Computed values

HSE06 run on Mg2Ag2In (space group P4/mbm), (100) surface, 11.3 Å film finished: calculated band gap = 0.00 eV
r2SCAN run on KAu3Sn3 (space group Pmmn) finished: volume = 24.3 Å³ per atom; vs experimental value: volume = 23.64 Å³/atom (293 K, diffraction)
r2SCAN+SOC run on monoclinic Ta9Re2Si16 (space group C2), middle dopant pair (remark: doubtful: it includes the strain energy of another functional's geometry) finished: interaction energy of the pair (negative for attraction) = -0.956 eV
r2SCAN run on Cr3Si-type triniobium aluminide, substitutional Re on the Nb site (Re_{Nb}), substituted fraction x = 1/24 finished: substitution energy = -0.34 eV
PBEsol run on Ir5RhAl6 (space group Cmmm) finished: density of states within about 0.4 eV of the Fermi level = 0.322 states/eV per atom, shear modulus (Hill average) = 114.0 GPa, Young's modulus (Hill average) = 295.6 GPa, Poisson's ratio (Hill average) = 0.296, longitudinal speed of sound in a polycrystal = 5.558 km/s, transverse speed of sound in a polycrystal = 2.992 km/s
HSE06+D3 run on VPt3S4Se4 (space group Pm) finished: lattice constant a = 8.040 Å, lattice constant b = 3.577 Å, lattice constant c = 8.200 Å, density = 7.641 g/cm³, mean distance to the nearest neighbour = 2.393 Å, β of the conventional cell = 95.34 °
optB88-vdW run on Ba2IrNiZn6 (space group R-3m), (10-10) surface, 7.6 Å film finished: work function = 2.24 eV
r2SCAN run on monoclinic La4PAsSb2 (space group P2/m), substitutional S on the Sb site (S_{Sb}) (site 2 of 2), substituted fraction x = 1/8 finished: density of states within about 0.4 eV of the Fermi level = 0.146 states/eV per atom